Computed values

[r2SCAN+D3(BJ)] ordered In0.5Ga0.5S (space group R3m, No. 160): volume = 23.9 Å³/atom
[DFT-HSE06] EuLaZnIn (space group Imm2): volume = 30.0 Å³/atom
[DFT-PBEsol] Cu2CoI4 (space group I-42m): volume = 28.9 Å³/atom
[DFT-PBEsol] CsRbLi4BiSb (space group Pmm2, No. 25), at p = 2 GPa: volume = 27.7 Å³/atom
[rVV10] NbW2S4Te2 (space group Cm, No. 8), at p = 3 GPa: volume = 20.4 Å³/atom
[PET-OMAD-S (machine-learned potential)] MgCa2S3 (space group Immm, No. 71): volume = 20.7 Å³/atom
[HISS] Pd2Mg3 (space group P-3m1): volume = 18.9 Å³/atom
[DFT-HSE06] Lu3ScB8 (space group P6/mmm, No. 191), ε_biax = +1% in the (11-20) plane: volume = 11.1 Å³/atom
[DFT-HSE06] SrAl2 (space group I4_1/amd, No. 141): volume = 27.4 Å³/atom
[MACE-MPA-0+D3(BJ) (machine-learned potential)] ordered In0.2Ga0.6Al0.2As0.4Sb0.6 (space group Cm, No. 8): volume = 27.2 Å³/atom
[DFT-HSE06] Cs4Na2Li2TeSe3 (space group Fmm2), at 1.5 GPa: volume = 31.2 Å³/atom
[DFT-HSE06] cubic SrRuO3 (space group Pm-3m): volume = 12.0 Å³/atom [lab value: SrRuO3 (Pnma): volume = 12.08 Å³/atom (diffraction)]
[DFT-r2SCAN] Rb6OTe2 (space group Fm-3m, No. 225): volume = 37.9 Å³/atom
[DFT (LDA)] reidite (ZrSiO4) (space group I41/a): volume = 9.5 Å³/atom [lab value: volume = 9.81 Å³/atom (diffraction)]
[DFT-PBEsol] W2Mo (space group Cmmm, No. 65): volume = 15.6 Å³/atom
[DFT-r2SCAN] TiIrCuGa (space group F-43m): volume = 14.0 Å³/atom